DFT results

Calculations on tetragonal TaMo2MnRu2 (I4/mmm) with HISS yield a N(E) within ~0.4 eV of EF of 0.539 states/eV per atom.
With LDA, we obtain for the (001) surface of Ti5O2 (C2/c) (8.0 Å film) (remark: doubtful: it includes the strain energy of another functional's geometry) a surface energy σ of 2.4 J m⁻².
Calculations on monoclinic CuIn3 (P21/m) with HSEsol yield a calculated energy gap of 0.0 eV.
Calculations on monoclinic Na4MgGe2Se6 (C2) with LAK (remark: doubtful: it includes the strain energy of another functional's geometry) yield a formation enthalpy of -1.0 eV atom⁻¹.
With rMS-RPBEl, we obtain for a Zr-for-Fe substitution in Heusler FeCo2Ge (Fm-3m) (1 in 8) a N(E) within ~0.4 eV of EF of 0.564 states/eV per atom, a DOS spin polarization near EF of -33.81 %, a total magnetization of the cell of 43.94 μ_B and a max. atomic spin moment ms of 3.026 μ_B.
With HISS, we obtain for the (100) surface of In5P2As3 (C2) (4.7 Å film) a calculated energy gap of 0.9 eV. In the lab, In5P2As3 (alloy, F-43m) shows a band gap of 0.79 eV (film, 77 K, photoluminescence).
Calculations on a (110)-oriented tetragonal Nb5Te4 surface (I4/m) (21.8 Å film) with HSEsol yield a N(E) within ~0.2 eV of EF of 0.423 states/eV per atom.
Calculations on neutral Ta on the Co site (site 3 of 3) in monoclinic TaMoCo4 (C2/m) (36-atom cell) with r2SCAN+rVV10 yield a N(E) within ~0.4 eV of EF of 1.096 states/eV per atom, a DOS spin polarization near EF of -15.79 %, a total magnetization of the cell of 39.74 μ_B and a max. atomic spin moment ms of 1.761 μ_B.
Calculations on orthorhombic Pd3Se2 (Cmcm) with LDA yield a N(E) within ~0.2 eV of EF of 0.637 states/eV per atom.
With vdW-DF, we obtain for a neutral vacant Ir site in tetragonal Ir2RhAl3 (P4/mmm) (24-atom cell) a N(E) within ~0.4 eV of EF of 0.281 states/eV per atom.
With SOGGA11, we obtain for orthorhombic Ca2Pt3CuAl4 (C222) a N(E) within ~0.4 eV of EF of 0.490 states/eV per atom.
Calculations on a (110)-oriented tetragonal LiPdH surface (P4/mmm) (15.6 Å film) with r2SCAN-L yield a N(E) within ~0.2 eV of EF of 0.152 states/eV per atom.
Calculations on neutral Co on the vanadium site in tetragonal VCo6Ge (P4/mmm) (32-atom cell) with PBEsol (remark: doubtful) yield a N(E) within ~0.4 eV of EF of 1.321 states/eV per atom, a DOS spin polarization near EF of -40.70 %, a total magnetization of the cell of 23.23 μ_B and a max. atomic spin moment ms of 1.577 μ_B.
With PBEsol+SOC, we obtain for a (001)-oriented monoclinic Ta2PtPd4 surface (C2/m) (12.6 Å film) a surface energy σ of 2.7 J m⁻².
With HSE06, we obtain for an Al-for-Ge substitution (site 5 of 6) in triclinic Sn5Ge6Si5 (P1) (1 in 12) a calculated largest energy gap near the Fermi level of 0.222 eV and a calculated gap between the highest occupied and lowest unoccupied levels of 0.000 eV.
Calculations on a Mo-for-Nb substitution in trigonal Cr2Ti3NbN6 (P3m1) (1 in 4) with HSE06 yield a total magnetization of the cell of 20.14 μ_B and a max. atomic spin moment ms of 2.576 μ_B.
With PET-OMat-S (machine-learned potential), we obtain for a (110)-oriented orthorhombic Mg2Sc3Ni2 surface (Cmmm) (3.6 Å film) a surface energy σ of 1.2 J m⁻².
Calculations on an As-for-Ag substitution in trigonal silver thioaluminate (P3m1) (1 in 9) with PBEsol yield a substitution energy of 1.5 eV.
Calculations on the (11-20) surface of CdGaSbTe (R3m) (4.4 Å film) with TASK yield a conduction band minimum below the vacuum level of 3.1 eV.
Calculations on a (111)-oriented cubic Mg2Sc6N surface (Fm-3m) (20.9 Å film) with HSE06 yield a N(E) within ~0.2 eV of EF of 0.578 states/eV per atom.
With MACE-MPA-0 (machine-learned potential), we obtain for a (110)-oriented tetragonal Cu2Al5 surface (I4/mmm) (9.9 Å film) a surface energy σ of 1.0 J m⁻².
With PBEsol, we obtain for a (11-20)-oriented trigonal Ga3AlPAs3 surface (P3m1) (5.9 Å film) an E_vac − E_VBM of 5.4 eV.
Calculations on orthorhombic VMo (Pmmn) with r2SCAN yield a volume per atom of 14 Å³ per atom.
Calculations on a (110)-oriented tetragonal Y5AgIn4 surface (P4/mmm) (10.0 Å film) with r2SCAN+SOC yield a surface energy σ of 0.9 J m⁻².
With PBEsol, we obtain for a (110)-oriented cubic VCo2Ga surface (Fm-3m) (6.0 Å film) a N(E) within ~0.2 eV of EF of 1.011 states/eV per atom and a DOS spin polarization near EF of 1.34 %.
With PET-OMat-S (machine-learned potential), we obtain for a (110)-oriented tetragonal TiRu2Pt2Al3 surface (P4mm) (4.4 Å film) a surface energy σ of 1.7 J m⁻².
With PET-OMat-S (machine-learned potential), we obtain for a neutral W-on-V antisite in V4W5 (I4/mmm) (27-atom cell, W-rich) a formation energy of -0.2 eV.
With r2SCAN, we obtain for a neutral Mg-on-P antisite (6-fold site) in MgMn6P4 (P-6m2) (33-atom cell) a N(E) within ~0.4 eV of EF of 0.479 states/eV per atom, a DOS spin polarization near EF of -8.21 %, a total magnetization of the cell of 43.83 μ_B and a max. atomic spin moment ms of 3.003 μ_B.
With HSE06, we obtain for a Si-for-N substitution (next to 1 Al and 3 Ga) in orthorhombic Ga3AlN4 (Pmm2) (1 in 16) (remark: doubtful) a calculated largest energy gap near the Fermi level of 0.845 eV. As measured, Al0.25Ga0.75N (alloy, amorphous) has an optical gap of 4.1 eV (film, from transmission cutoff near 300 nm, UV-visible transmission).
Calculations on a Ti-for-Rh substitution in CsCl-type rhodium aluminide (1 in 16) with r2SCAN yield a N(E) within ~0.4 eV of EF of 0.308 states/eV per atom, a DOS spin polarization near EF of 24.40 %, a total magnetization of the cell of 2.663 μ_B and a max. atomic spin moment ms of 1.399 μ_B.
With HSE06, we obtain for orthorhombic NbMo4 (Fmmm) a N(E) within ~0.2 eV of EF of 0.423 states/eV per atom.
With r2SCAN, we obtain for orthorhombic SnGe6Se3S2Te2 (Imm2) a volume per atom of 25 Å³ per atom.